Computed values

1. MoTi4GeSi2 (space group Imm2): r²SCAN cell parameter a 3.692 Å, b 4.258 Å, unit-cell edge length c 15.33 Å, crystal density 5.737 g cm⁻³, mean nearest-neighbor separation 2.652 Å
2. AgSb2Br12 (space group P-1): r²SCAN+D3(BJ) cell parameter a 6.758 Å, b 7.040 Å, unit-cell edge length c 11.25 Å, crystal density 4.730 g cm⁻³, mean nearest-neighbor separation 2.566 Å, min. Br–1NN distance 2.510 Å
3. SeOH2 (space group Pca2_1), under 4.5 GPa pressure: HSE06+D3 cell parameter a 4.090 Å, b 6.671 Å, unit-cell edge length c 6.113 Å, crystal density 3.863 g cm⁻³, mean nearest-neighbor separation 1.235 Å, min. Se–1NN distance 1.481 Å
4. Pd5Si2 (space group C2/c), under 2 GPa pressure: r²SCAN cell parameter a 12.85 Å, b 5.848 Å, unit-cell edge length c 5.479 Å, crystal density 9.574 g cm⁻³, mean nearest-neighbor separation 2.363 Å, min. Si–1NN distance 2.355 Å
5. C7H10NO5P (space group P-1): r²SCAN+D3(BJ) cell parameter a 4.801 Å, b 9.394 Å, unit-cell edge length c 9.914 Å, crystal density 1.707 g cm⁻³, mean nearest-neighbor separation 1.162 Å, min. N–1NN distance 1.040 Å [experimental value: a = 4.876, b = 9.46, c = 10.08 Å (single crystal, 100 K, single-crystal X-ray diffraction, on the paper's own axes)]
6. 1T-PtSe2, -1% strain applied along the [11-20] axis: r²SCAN+D3(BJ) cell parameter a 3.730 Å, unit-cell edge length c 5.255 Å, crystal density 9.316 g cm⁻³, mean nearest-neighbor separation 2.509 Å, min. Se–1NN distance 2.509 Å, d_max from Se to its first coordination shell 2.515 Å [experimental value: unstrained PtSe2 (CdI2 type (C6), P-3m1): a = 3.72, c = 5.06 Å; unstrained PtSe2 (P-3m1): density = 9.53 g/cm³]
7. A15 Nb3Si: r²SCAN cell parameter a 5.095 Å, crystal density 7.703 g cm⁻³, mean nearest-neighbor separation 2.623 Å, min. Si–1NN distance 2.848 Å, d_max from Si to its first coordination shell 2.848 Å [experimental value: a = 5.091 Å (X-ray diffraction); Nb3Si (Ni3P type): density = 7.3 g/cm³]
8. C8H8N2O2 (space group C2/c), at 1.5 GPa: r²SCAN+D3(BJ) cell parameter a 9.476 Å, b 10.57 Å, unit-cell edge length c 7.499 Å, crystal density 1.652 g cm⁻³, mean nearest-neighbor separation 1.116 Å, min. C–1NN distance 1.080 Å [experimental value: C8H8N2O2 (C2/c): a = 10.186, b = 11.051, c = 7.654 Å (133 K, on the paper's own axes)]